DFT results

Formula, Space group, Method, K0 [GPa], experiment
La₅Cu₃GaSi₄BrF, #160, r2SCAN+rVV10, 75, -
MoFe₃Pt₄, #123, DFT (r2SCAN), 225, -
TaVO5, P4/n, r2SCAN+U, 53, -
AgInI₂, #140, r2SCAN+rVV10, 24, -
CsAl7O2N6, I-4m2, r2SCAN+rVV10, 160, -
Ti₁₇O₃₂, #44, DFT (r2SCAN), 180, -
Pb2ZrTiO8, P2/c, r2SCAN+rVV10, 151, -
Zr₃Os₃GeP₂, #189, DFT (r2SCAN), 235, -
Al₂SiO₅, #15, r2SCAN+rVV10, 259, "Al2SiO5 (sillimanite, Pnma): bulk modulus 171 GPa (300 K)"
PdTe2, P-3m1, DFT (r2SCAN), 53, "bulk modulus 59 GPa (trigonal layered CdI2-type, powder, 300 K, high-pressure XRD)"
cubic BaVO₃, -, DFT (r2SCAN), 187, -
CuFe2Mo3O12, P-1, r2SCAN+U, 39, -
La₅CSb₃, #193, DFT (r2SCAN), 60, -
KPtO₃, #201, DFT (r2SCAN), 93, -
Lu₈Hf₃Se₁₈, #12, r2SCAN+D4, 41, -
Li4Ca4Si2S5, P-3m1, DFT (r2SCAN), 56, -
LaRuIrSi2, I-4m2, DFT (PBEsol), 153, -
Cs₂CaZnCl₆, #225, r2SCAN+rVV10, 36, -
InAl2Sb3, Imm2, r2SCAN+rVV10, 53, -
Ba7Ca8AgO16, Pm, DFT (r2SCAN), 80, -
AgF3, C2/c, DFT (r2SCAN), 32, -
KAl₃O₅, #19, DFT (r2SCAN), 106, -
Co₅Ni₄, #139, DFT (r2SCAN), 224, -
SmPS₄, #142, DFT (r2SCAN), 42, -